Simulation summary

Q: What does HSE06+D3(BJ) give for Ga on the Si site (GaSi) in silicon disulfide (SiS2) in P21/c, monoclinic (substituted fraction x = 1/12)?
A: The calculated widest gap in the density of states around EF is 3.131 eV, the calculated energy of the lowest unoccupied state relative to the highest occupied state is 0.574 eV, the total spin moment per cell is 1 Bohr magnetons and the maximum spin magnetic moment on a single atom is 0.457 Bohr magnetons.

Task: estimate the DFT (r2SCAN) result for PdNiCo10Mn8 in I4/mmm, tetragonal.
Answer: ΔEf -0.08 eV/atom

Q: What does DFT (r2SCAN) give for PdCo3Fe4 in I4/mmm, tetragonal (remark: doubtful: it relaxed to a cell whose proportions differ from the given one's by over 8%)?
A: The shear sound speed (polycrystalline) is 2.891 km s⁻¹ and the θD^el is 420.2 K.

Q: What does SOGGA give for IrPTe in Pmn21?
A: The CBM effective mass is 0.49 mₑ.

Q: What does DFT (r2SCAN) give for TaFr2Cl6 in Fm-3m, cubic?
A: The ΔEf is -1.91 eV/atom.

Task: estimate the hybrid DFT (HSE06) result for Ga substituting for Sn (site 1 of 3) in Sn3Sb4 in C2/m (1 in 18).
Answer: substitution energy -0.06 eV

Task: estimate the r2SCAN+D3(BJ)-ATM result for Cu on the Ca site (CuCa) in sodalite-type tetracalcium trialuminate (substituted fraction x = 1/8) (remark: doubtful: the run may have ended in a false, metastable or unconverged electronic or spin state).
Answer: calculated energy of the lowest unoccupied state relative to the highest occupied state 0.000 eV

Task: estimate the r2SCAN+rVV10 result for the (10-10) surface plane of rubidium nickel tribromide (RbNiBr3) in P63/mmc, hexagonal (film thickness 6.3 Å) (remark: not the ground state).
Answer: ionization potential 5.40 eV

Q: What does DFT (r2SCAN) give for Cd on the Ca site (CdCa) in InCa3O in Pm-3m, cubic (substituted fraction x = 1/21)?
A: The electronic density of states near the Fermi level (within about 0.4 eV) is 0.422 states/eV per atom.

Task: estimate the DFT (PBEsol) result for a neutral O vacancy in Rb4IrO4 in I4/m (36-atom cell, from the pure elements) (remark: not the ground state).
Answer: defect formation energy 3.47 eV

Task: estimate the DFT (r2SCAN) result for the (010) surface plane of iridium tetrafluoride (IrF4) in Fdd2, orthorhombic (film thickness 14.3 Å).
Answer: conduction band minimum below the vacuum level 7.17 eV

Q: What does DFT (r2SCAN) give for Br on the S site (Br_{S}) in VCu3S3Se in R3m, rhombohedral (substituted fraction x = 1/12)?
A: The substitution energy is 0.88 eV.

Task: estimate the SevenNet-l3i5 (machine-learned potential) result for Co substituting for Si in Si in Ia-3 (1 in 64).
Answer: substitution energy -0.35 eV

Task: estimate the DD-r2SCANH result for tetragonal perovskite BTO.
Answer: calculated widest gap in the density of states around EF 3.562 eV and calculated energy of the lowest unoccupied state relative to the highest occupied state 3.562 eV
When BaTiO3 (P4mm) is measured, the band gap is 3.1 eV (powder, diffuse reflectance).

Q: What does hybrid DFT (HSE06) give for CaPbOPo in P4/nmm?
A: The excess enthalpy over a mechanical mixture of P4/nmm Pb2OPo and P4/nmm Ca2OPo is 139.0 meV/atom.

Q: What does DFT (LDA) give for Zr2PS2 in R-3m, rhombohedral?
A: The bulk modulus B0 is 59 GPa.